CeZn11 (I41/amd): theory against experiment

Volume
- calculated, r2SCAN: 15.58 Å³/atom
- measured: 16.24 Å³/atom (293 K, diffraction)

Density
- calculated, r2SCAN: 7.63 g/cm³
- measured: 7.32 g/cm³ (BaCd11 type, X-ray density, X-ray powder diffraction)